Calculated properties

When a 2D slab of ordered Hf$_{0.4}$Zr$_{0.6}$S$_2$ (+2.4% biaxial strain in its plane) is calculated with r²SCAN, the ΔE vs. the undeformed cell is 13.76 meV per atom and the mean in-plane 2D stress (positive = tensile) is 2.206 N/m.
When ordered RuGe$_{0.5}$Si$_{0.5}$ (space group P2$_1$) (at 3 GPa) is calculated with GGA-PBE, the calculated VBM–CBM gap is 0.16 eV. Measurements on RuGe0.5Si0.5 (alloy, P213) at ambient pressure find a band gap of 0.2 eV (electrical transport).
We ran GGA-PBEsol on NaMgAs (space group P4/nmm) (-1.5% biaxial strain in the (001) plane) (remark: without LO-TO splitting) and found that its highest phonon wavenumber at q = 0 (without LO–TO splitting) is 315 cm^-1.
When ordered InP$_{0.25}$As$_{0.75}$ (space group Amm2) is calculated with GGA-PBEsol, the volumetric mass density is 5.399 g/cm3, the avg. NN distance r$_{NN}$ is 2.594 angstrom, the lattice parameter a is 4.270 angstrom, the unit cell dimension b is 8.542 angstrom, the length of lattice vector c is 12.06 angstrom and the mean bond length between the In site and its 4 nearest neighbours is 2.614 angstrom.
We ran GGA-PBE on AuCoRb$_4$C$_4$ (space group P$\bar{3}$m1) and found that its DOS within ~0.2 eV of E$_F$ is 0.465 states/eV per atom, its degree of spin polarisation around E$_F$ is -66.90 % and its highest spin moment of any atom is 0.462 μ_B.
When BiPdLaSb (space group P4/nmm) (on the lattice of LaAgBiSb) is calculated with MACE-MPA-0 (machine-learned potential), the min. optical phonon freq. at Γ (imag. as negative) is 23.75 cm^-1.
When Bi$_2$Cs (space group Fd$\bar{3}$m) is calculated with GGA-PBEsol (remark: doubtful: the k-mesh, or the interpolation on it, may be too coarse), the DOS within ~0.2 eV of E$_F$ is 0.709 states/eV per atom.
We ran PW91 on TiGeSi (space group Fdd2) (+1.2% shear strain between [100] and [001]) and found that its DOS within ~0.2 eV of E$_F$ is 0.346 states/eV per atom.
When Bi4SeS5 (space group P21/m) is calculated with GGA-PBEsol, the atomic volume is 24.8 A^3/atom.
We ran GGA-PBEsol on A15 IrTi$_3$ (space group Pm$\bar{3}$n) (-3% biaxial strain in the (111) plane) and found that its atomic volume is 14.9 A^3/atom. When unstrained IrTi3 (Pm-3n) is measured, the volume is 15.71 Å³/atom (diffraction).
When ZnCdSSe (space group P3m1) is calculated with vdW-DF2, the atomic volume is 27.1 A^3/atom.
When Zr$_3$CN$_2$ (space group C2/m) (+5.4% shear strain between [001] and [010]) is calculated with GGA-PBE, the avg. NN distance r$_{NN}$ is 2.274 angstrom, the minimum first-shell distance around Zr is 2.257 angstrom and the maximum first-shell bond length around zirconium is 2.397 angstrom.
When Li$_2$KF$_3$ (space group Immm) (at 4.5 GPa) is calculated with r2SCAN+D3(BJ), the average electron effective mass is 0.66 m_0.
We ran DFT-LDA on ordered Mg$_{0.5}$Zn$_{0.5}$F$_2$ (space group Cmmm) (-0.75% biaxial strain in the (001) plane) and found that its lattice parameter a is 6.433 angstrom, its unit cell dimension b is 6.464 angstrom, its length of lattice vector c is 3.074 angstrom, its volumetric mass density is 4.305 g/cm3, its avg. NN distance r$_{NN}$ is 1.956 angstrom and its minimum first-shell distance around Mg is 1.937 angstrom.
We ran PET-OMat-S+D3(BJ) (machine-learned potential) on VTa$_3$O$_{10}$ (space group Pm) (+1.6% biaxial strain in the (001) plane, other dimensions held) and found that its ΔE vs. the undeformed cell is 8.022 meV per atom and its average in-plane stress (σ$_{xx}$ + σ$_{yy}$)/2 (tensile > 0) is 5.425 GPa.
When tetragonal CrB (+4.5% shear strain between [110] and [001]) is calculated with r²SCAN, the calculated VBM–CBM gap is 0.00 eV. When unstrained CrB (orthorhombic, Bf type, Cmcm) is measured, the band gap is 0 eV (metallic, no gap).
We ran DFT-LDA on In$_2$NP (space group R3m) and found that its atomic volume is 19.8 A^3/atom.
When Ca$_2$As (space group I4/mmm) is calculated with GGA-PBE (remark: doubtful), the elastic stiffness coefficient c$_{44}$ is 28.11 GPa, the VRH Poisson's ratio is 0.189, the longitudinal sound velocity v$_l$ (polycrystalline) is 5.065 km/s, the transverse wave speed c$_T$ in a polycrystalline solid is 3.138 km/s and the Debye temperature derived from elastic moduli is 340.4 K.
When ordered GeS$_{0.25}$Se$_{0.75}$ (space group Pm) (+1.2% uniaxial strain along [100]) is calculated with HSE06@PBE, the calculated VBM–CBM gap is 1.61 eV. Experiment gives GeS0.25Se0.75 (alloy, Pnma) a band gap of 1.27 eV (nanostructure, diffuse reflectance).
We ran GGA-PBEsol on PtRhTa$_6$ (space group P4/mmm) (on the lattice of W6RhPt) and found that its calculated VBM–CBM gap is 0.00 eV.
When NaLaAg2Zn2 (space group Cm) (-1.6% uniaxial strain along [010]) is calculated with GGA-PBEsol, the lattice parameter a is 10.47 angstrom, the unit cell dimension b is 4.589 angstrom, the length of lattice vector c is 7.256 angstrom, the volumetric mass density is 6.641 g/cm3, the avg. NN distance r$_{NN}$ is 2.772 angstrom and the minimum first-shell distance around La is 3.098 angstrom.
When AlIn$_3$PAs$_3$ (space group P3m1) is calculated with GFN1-xTB (tight binding), the atomic volume is 25.6 A^3/atom.
We ran GGA-PBE on Li2RhIn (space group F-43m) and found that its DOS within ~0.2 eV of E$_F$ is 0.354 states/eV per atom and its avg. Fermi velocity v$_F$ is 7.617 10⁵ m/s.
We ran PBE0@PBE on a sheet of AuAlSe2 (+3% biaxial strain in its plane) and found that its calculated VBM–CBM gap is 2.09 eV.